DFT results

Formula  Space group  System  experiment  Functional  Remark  Result
tetragonal Mg3Sn2ZnO6  P4mm  at 1.5 GPa  -  DD-r2SCANH  -  computed minimum vertical band gap 3.360 eV
YRhH6  R-3m  -  -  DD-PBE0  -  computed minimum vertical band gap 2.732 eV
rhombohedral Hg3Be2S5  R3m  -  -  HSE06  -  computed minimum vertical band gap 1.132 eV
triclinic C6Al2Cl10N2S4  P-1  at 1.5 GPa  -  HSE06+D3  -  computed minimum vertical band gap 1.520 eV
trigonal Sn2SiSSe5  P3m1  on the lattice of Sn2GeSSe5  -  HSE06  -  computed minimum vertical band gap 1.292 eV
HfSeTe  Immm  at 4.5 GPa  -  HSE06+D3(BJ)  doubtful  computed minimum vertical band gap 0.727 eV
KInP2S7  C2  -  -  evGW@r2SCAN  -  computed minimum vertical band gap 4.146 eV
nitronium nitrate (N2O5)  P63/mmc  at 0.5 GPa  -  LMBJ  -  computed minimum vertical band gap 2.716 eV
orthorhombic inverse perovskite Sr3SiO  -  +0.75% shear strain between [100] and [010]  unstrained Sr3SiO (Pnma): band gap 0.84 eV (powder, diffuse reflectance)  HSE06  -  computed minimum vertical band gap 0.840 eV
trigonal FeC6Ge2N6  P-3  on the lattice of FeC6Sn2N6  -  RS-DDH  -  computed minimum vertical band gap 6.113 eV
monoclinic Y4N2STe2  C2/m  +0.8% uniaxial strain along [001]  -  HSE06  -  computed minimum vertical band gap 1.779 eV; energy relative to the unstrained structure 0.195 meV per atom; uniaxial stress (tension positive) 0.381 GPa
rhombohedral KCdN3O6  R3  -  -  PBEsol+U  -  computed minimum vertical band gap 2.163 eV
ZrSn2PtSe8  P2/m  at 1 GPa  -  BEEF-vdW  -  computed minimum vertical band gap 0.377 eV
triclinic C4H4AlI3N2  P-1  -  -  HSE06+D3(BJ)  -  computed minimum vertical band gap 3.190 eV
monoclinic C4H6O2  P2_1/c  at 6 GPa  -  RS-DDH  -  computed minimum vertical band gap 8.511 eV
orthorhombic ScInTe3  Cmc2_1  -1.5% uniaxial strain along [100]  -  TASK  -  computed minimum vertical band gap 1.310 eV
orthorhombic-I HfO2  Pbca  +1.5% shear strain between [001] and [010]  unstrained HfO2 (phase not stated): smallest direct gap 5.9 eV  HSE06  -  computed minimum vertical band gap 6.179 eV
rhombohedral C3H12GaN  R3m  at 4 GPa  -  DD-r2SCANH  -  computed minimum vertical band gap 8.745 eV
monoclinic Zn2CdPb4STe6  Cm  -  -  HSE06  -  computed minimum vertical band gap 1.567 eV
cubic K2SnCl6  Fm-3m  +2% biaxial strain in the (001) plane  -  HSE06@PBE  -  computed minimum vertical band gap 3.766 eV
orthorhombic Ba4SrPbN2Bi2  Cmmm  -  -  HSE06  -  computed minimum vertical band gap 0.503 eV
monoclinic Ba2GaSe4  P2_1/c  -  band gap 1.63 eV (UV/vis/NIR diffuse reflectance)  r²SCAN  -  computed minimum vertical band gap 1.367 eV
monoclinic Ga2NP  Cm  -  -  HSE03  -  computed minimum vertical band gap 0.677 eV
reidite (ZrSiO4)  I41/a  -  -  CAM-B3LYP  -  computed minimum vertical band gap 9.523 eV
tetragonal LaAsO4  I4_1/amd  -  -  HSE06  -  computed minimum vertical band gap 6.109 eV
trigonal C6H10O3  P3_2  at 2 GPa  -  GW (G₀W₀@HSE06)  -  computed minimum vertical band gap 8.447 eV
tetragonal InO  P4_12_12  -  -  DSH  -  computed minimum vertical band gap 4.509 eV
tetragonal CsGeN  P4/nmm  -  -  HSE06  -  computed minimum vertical band gap 3.588 eV; harmonic average of the effective mass of holes over crystal directions 2.377 m0
RbHg2AlTe4  I222  -  -  DSH  -  computed minimum vertical band gap 2.239 eV
HP1-SiS2  P21/c  -3.6% uniaxial strain along [001], other dimensions held  -  BEEF-vdW  -  computed minimum vertical band gap 3.546 eV
trigonal CsRbSnF6  P312  -  -  LDA  -  computed minimum vertical band gap 5.340 eV
PbS2  P63mc  on the lattice of SnS2  -  HSE06  -  computed minimum vertical band gap 1.002 eV